First-principles data

## O9TeW2 [Cmmm]
GLLB-SC results
remark: doubtful
hole effective mass mh* harmonically averaged over directions: 1.822 m0

## BaCu2Se2 [I4/mmm]
DFT-PBE results
Hill-averaged shear modulus GH: 19.84 GPa
Young's modulus (Voigt–Reuss–Hill average): 53.22 GPa
elastic constant C11: 107.1 GPa
elastic constant C12: 19.17 GPa
elastic constant C13: 39.48 GPa

## BiSb [P21/m], -3% uniaxial strain along [001]
PBE+D3 results
stress along the uniaxial loading direction (positive for tension): -2.843 GPa

## BiSbSe3 [R3m]
DFT-PBEsol results
remark: doubtful: it includes the strain energy of another functional's geometry
formation energy per atom: -0.31 eV/atom

## O5SiW [I4mm], at p = 10 GPa
HSE06@PBE results
calculated energy gap: 3.67 eV

## 2H beta-GaSe
PBE+D3(BJ) results
calculated energy gap: 0.85 eV
lab value: band gap 2.01 eV (295 K, photoluminescence peak)

## TiTa2NbC4 [P2/m], +1.5% biaxial strain in the (001) plane
r2SCAN+rVV10 results
DOS near EF (about ±0.2 eV): 0.336 states/eV per atom

## face-centered cubic Ni
DFT (LDA) results
cell volume per atom: 10.1 Å3/atom
lab value: volume 10.94 Å³/atom (293 K, diffraction)

## Al2Cu2SSe3 [C2]
DFT-PBE results
formation energy per atom: -0.67 eV/atom

## siderite (FeCO3) [R-3c], +1.6% biaxial strain in the (0001) plane, other dimensions held
DFT-PBE results
DOS near EF (about ±0.2 eV): 0.912 states/eV per atom
spin polarization P close to the Fermi level: -100 %
largest single-site spin moment (m_max): 3.659 Bohr magnetons
strain energy Es: 4.799 meV atom⁻¹
average in-plane normal stress (+ tensile, − compressive): 4.864 GPa
lab value: unstrained FeCO3 (calcite type, R-3c): ordered moment 5 μB (for Fe, neutron diffraction)

## Al4TaTi [Amm2], under biaxial strain of +2% in the (010) plane
DFT (LDA) results
calculated energy gap: 0.00 eV

## AlO4P [I-4], under biaxial strain of -1.5% in the (001) plane
DFT-PBEsol results
cell volume per atom: 15.3 Å3/atom
lab value: unstrained AlO4P (I-4): volume 12.94 Å³/atom (diffraction)

## OSTi [Cmmm]
vdW-DF-C09 results
cell volume per atom: 14.0 Å3/atom

## SnGeO4 [Pmn21], +2% biaxial strain in the (010) plane
DFT-PBE results
cell volume per atom: 11.3 Å3/atom

## Si3GeSn2 [Imm2], +1.6% uniaxial strain along [001]
DFT-r2SCAN results
a-axis length: 4.081 Å
unit-cell edge length b: 4.110 Å
cell length c: 17.98 Å
crystal density: 4.342 g/cc
mean distance to the closest neighbouring atom: 2.486 Å
distance from germanium to the closest atom in its first coordination shell: 2.449 Å

## HfS2Se2Sn, isolated sheet
DFT-HSE06 results
remark: doubtful: the step to a band edge, which was taken from another method's bands, may not hold here
valence band maximum below the vacuum level: 6.29 eV

## N5Nb4Ta [Amm2], under biaxial strain of +0.75% in the (001) plane
DFT-r2SCAN results
cell volume per atom: 11.0 Å3/atom

## FeMnNi2 [I-4m2], +1.5% [100] uniaxial strain
MEAM (force field) results
remark: not the ground state
cell volume per atom: 11.6 Å3/atom

## Ge3PbSn4 [Pm], +2.25% [010]/[001] shear strain
LAK results
DOS near EF (about ±0.2 eV): 0.049 states/eV per atom

## Se8SnTi3 [P-4]
DFT-PBEsol results
conduction-band effective mass: 1.06 m0

## BiPS4 [I-4]
PET-OMAD-S+D3(BJ) (machine-learned potential) results
cell volume per atom: 21.7 Å3/atom
lab value: BiPS4 (Ibca): volume 24.13 Å³/atom (diffraction)

## InNb6Tl [Pm-3]
PET-OMat-S (machine-learned potential) results
elastic constant C11: 157.7 GPa
elastic constant C12: 123.8 GPa
elastic constant C44: -25.12 GPa

## V [Im-3m]
rSCAN results
DOS near EF (about ±0.2 eV): 1.650 states/eV per atom
average Fermi velocity: 4.115 10⁵ m/s

## α-MnTe [P63/mmc]
DFT-PBE results
remark: not the ground state
cell volume per atom: 22.8 Å3/atom
lab value: volume 25.20 Å³/atom (diffraction)

## AlGaN2 [Pmn2_1], under biaxial strain of +1.6% in the (001) plane
DFT-PBE results
a-axis length: 3.223 Å
unit-cell edge length b: 5.583 Å
cell length c: 5.097 Å
crystal density: 4.517 g/cc
mean distance to the closest neighbouring atom: 1.932 Å
distance from gallium to the closest atom in its first coordination shell: 1.974 Å

## Mo4TaTiW2 [R-3m], under biaxial strain of +0.5% in the (0001) plane
DFT-PBEsol results
a-axis length: 4.476 Å
cell length c: 21.72 Å
crystal density: 12.96 g/cc
mean distance to the closest neighbouring atom: 2.699 Å
distance from tantalum to the closest atom in its first coordination shell: 2.723 Å
distance from Ta to its farthest first-shell neighbor: 2.740 Å

## HfVO4 [P21], spins alternating (010) planes
DFT-PBEsol results
cell volume per atom: 10.1 Å3/atom

## HfN3TiV [I4mm], under biaxial strain of +0.5% in the (001) plane
DFT-PBEsol results
cell volume per atom: 10.0 Å3/atom

## Ge4Ni2PdRu [Pm]
MACE-MPA-0 (machine-learned potential) results
K0: 127 GPa

## AgPb [Pm-3m]
DFT-PBE results
crystal density: 10.70 g/cc
mean distance to the closest neighbouring atom: 3.167 Å
a-axis length: 3.657 Å
average nearest-neighbor distance at the 8-coordinate Ag site: 3.167 Å

## α-GeTe [R3m], +3% biaxial strain in the (0001) plane, other dimensions held
DFT-PBEsol results
remark: without LO-TO splitting
highest optical phonon frequency at Γ: 116 cm-1
lab value: unstrained GeTe (R3m): highest zone-centre phonon 123 cm⁻¹ (Raman)

## rock-salt GaSb
DFT-PBE results
formation energy per atom: 0.04 eV/atom
lab value: GaSb (F-43m): formation enthalpy -41.8 kJ/mol (298 K)